{"compound": "Al₂PAs", "space_group": "R3m", "method": "rSCAN", "remark": "doubtful: it includes the strain energy of another functional's geometry", "formation enthalpy [eV per atom]": -0.7}
{"compound": "TiNiSi₂", "system": "(100) film, film thickness ~8 Å, plane indexed on the ordered lattice, Hf replacing the outermost Ti atoms", "method": "DFT-PBE", "workfunction [eV]": 4.1}
{"compound": "tetragonal WSi₂", "space_group": "I4/mmm", "system": "Nb replacing W, doped at 1 in 9, biaxially strained by +2% in the (001) plane", "method": "DFT-PBEsol", "density of states within about 0.4 eV of the Fermi energy [states/eV per atom]": 0.176}
{"compound": "Pb₃Se₂Te", "space_group": "P2₁/m", "system": "(010)-oriented surface, 8.8 Å thick", "method": "DFT (r2SCAN)", "CBM depth below vacuum [eV]": 3.7}
{"compound": "Ag₄Br₃Cl", "space_group": "Pm3̄m", "system": "neutral vacancy on the Br sublattice, 32-site supercell", "method": "DFT-PBE", "average outward movement of the atoms coordinating the defect site [angstrom]": -0.810, "maximum displacement of a host atom from its unrelaxed position [angstrom]": 0.833}
{"compound": "WRuSi", "space_group": "P31m", "system": "Al substituting for Si (3-fold site), 1 in 9", "method": "DFT-PBE", "remark": "doubtful: the average over energy may be far from the value at the Fermi level itself, and can even change the other way", "density of states within about 0.4 eV of the Fermi energy [states/eV per atom]": 0.880}
{"compound": "PdFe₃", "space_group": "Fm3̄m", "system": "(110)-oriented surface, 8.3 Å thick", "method": "DFT-PBEsol", "⟨dNN⟩ [angstrom]": 2.469, "z_max − z_min of the slab's atomic positions [angstrom]": 6.298, "shortest interatomic contact [angstrom]": 2.410}
{"compound": "W₂Se₃Te", "space_group": "C2/m", "system": "sheet, 2 ML", "method": "r2SCAN+D3(BJ)", "⟨dNN⟩ [angstrom]": 2.562, "distance between the outermost atomic planes [angstrom]": 10.36, "mean interlayer distance [angstrom]": 6.952}
{"compound": "rock-salt MgSe", "space_group": "Fm-3m", "system": "(001) surface, 5.4 Å film", "expt.": "bulk MgSe (zinc blende, F-43m): band gap = 4.05 eV (300 K)", "method": "DFT (LDA)", "computed energy band gap [eV]": 2.4}
{"compound": "Li₃AlGa₂S₆", "space_group": "C2", "method": "PBE+D3", "computed smallest valence-to-conduction band gap at the same k-point [eV]": 1.689}
{"compound": "HfPt₂S₆", "space_group": "P3̄1m", "system": "sheet, 2 ML", "method": "PBE+D3(BJ)", "E_vac − E_VBM [eV]": 6.0}
{"compound": "FeCl2", "space_group": "R-3m", "expt.": "formation enthalpy = -342 kJ/mol (298 K)", "method": "rev-vdW-DF2", "formation enthalpy [eV per atom]": -0.8}
{"compound": "AlBN₂", "space_group": "P3m1", "method": "PBE0@PBE", "computed energy band gap [eV]": 6.2}
{"compound": "Pb₈Se₃STe₄", "space_group": "I4/mmm", "method": "PET-MAD-S 1.6 (machine-learned potential)", "mean atomic volume [Å^3/atom]": 32}
{"compound": "WMoN₂", "space_group": "P3m1", "system": "(112̄0)-oriented surface, 7.3 Å thick", "method": "r2SCAN+rVV10", "density of states within about 0.2 eV of the Fermi energy [states/eV per atom]": 0.423}
{"compound": "FePd", "space_group": "R3̄m", "expt.": "FePd (CuAu (L1_0) type, ordered, P4/mmm): ordered moment = 2.9 μB (for Fe, extrapolated to 0 K, neutron diffraction and magnetization)", "method": "DFT-PBEsol", "density of states within about 0.2 eV of the Fermi energy [states/eV per atom]": 0.853, "mean Fermi velocity ⟨vF⟩ [10⁵ m/s]": 3.925, "spin polarization near the Fermi level [%]": -66.73, "largest single-site spin moment (m_max) [μ_B]": 2.937}
{"compound": "WAl₅", "space_group": "P6₃22", "system": "(101̄0)-oriented surface, 12.6 Å thick", "method": "PET-OMat-S (machine-learned potential)", "surface energy γ [J/m2]": 2.0}
{"compound": "GeSe2", "space_group": "Fdd2", "expt.": "GeSe2 (amorphous): optical gap = 2.2 eV (optical absorption)", "method": "HSE06@PBE", "computed energy band gap [eV]": 2.3}
{"compound": "NiClBr", "space_group": "R3m", "method": "PET-OMat-S+D3(BJ) (machine-learned potential)", "formation enthalpy [eV per atom]": -0.8}
{"compound": "WMoO₂S₂", "space_group": "P6̄m2", "system": "neutral vacancy on the Mo sublattice, 24-atom cell, μi = μi(pure element)", "method": "PET-OMAD-S (machine-learned potential)", "remark": "doubtful: it includes the strain energy of another functional's geometry", "E_form [eV]": 4.9}
{"compound": "RbAu₄In₆", "space_group": "P6̄m2", "system": "Cu replacing Au (9-fold site), doped with 12.5% copper", "method": "DFT-PBEsol", "density of states within about 0.4 eV of the Fermi energy [states/eV per atom]": 0.330}
{"compound": "HfRhGe", "space_group": "P-62m", "method": "DFT (LDA)", "density of states within about 0.4 eV of the Fermi energy [states/eV per atom]": 0.592}
{"compound": "AlBAs2", "system": "(11-20) film, about 9 Å thick ({110} on the underlying cubic axes), with P for the outermost As", "method": "WC", "CBM depth below vacuum [eV]": 4.7}
{"compound": "Ta₂O₅", "space_group": "Cmmm", "system": "(010)-oriented surface, 19.7 Å thick", "expt.": "Ta2O5 (phase not stated): electron affinity = 3.3 eV", "method": "PBE+rVV10L", "CBM depth below vacuum [eV]": 4.7}
{"compound": "TaNbC₂", "space_group": "P6̄m2", "system": "(112̄0)-oriented surface, 7.4 Å thick", "method": "DFT-PBEsol", "density of states within about 0.2 eV of the Fermi energy [states/eV per atom]": 0.528}
{"compound": "SrZn₂Sb₂", "space_group": "P3̄m1", "system": "(112̄0)-oriented surface, 6.7 Å thick", "method": "MACE-MPA-0 (machine-learned potential)", "surface energy γ [J/m2]": 0.5}
{"compound": "NaBiS₂", "space_group": "Fdd2", "system": "(100)-oriented surface, 8.1 Å thick", "expt.": "NaBiS2 (alloy, Fm-3m): band gap = 1.4 eV (nanostructure, optical absorption)", "method": "DFT-PBE", "computed smallest valence-to-conduction band gap at the same k-point [eV]": 1.923}
{"compound": "Hf4C3N", "space_group": "Pm-3m", "system": "Y substituting for Hf (next to 4 C and 2 N), 12.5% Y", "method": "DFT (r2SCAN)", "unit cell dimension a [angstrom]": 4.650, "doped-site bond distance d_avg, averaged over the 6 nearest neighbours [angstrom]": 2.388, "relative change in mean atomic volume [%]": 3.081}
{"compound": "InGaAlAs3", "space_group": "Pm", "system": "Pb substituting for Al (site 1 of 2), 1 in 4", "method": "TPSS", "remark": "doubtful: it includes the strain energy of another functional's geometry", "substitution energy [eV]": 1.8}
{"compound": "Si₄Ge₃C", "space_group": "P4̄2m", "system": "neutral Ge antisite on the Si site, 32-atom supercell at -3% equibiaxial strain parallel to (001), pure elements as reservoirs", "method": "DFT-PBE", "remark": "doubtful: it includes the strain energy of another functional's geometry", "E_form [eV]": 0.3}
{"compound": "WSn₂", "space_group": "P6₂22", "system": "(0001)-oriented surface, 7.5 Å thick", "method": "DFT-PBE", "workfunction [eV]": 4.3}
{"compound": "Y₄AsPSe₃", "space_group": "P6̄m2", "method": "DFT-PBEsol", "remark": "doubtful: the cell and its end members may not have kept one structure", "energy of mixing ΔE_mix (reference states: Y₄As₂Se₃ and Y₄P₂Se₃, both in space group P6̄m2) [meV atom⁻¹]": -5.546}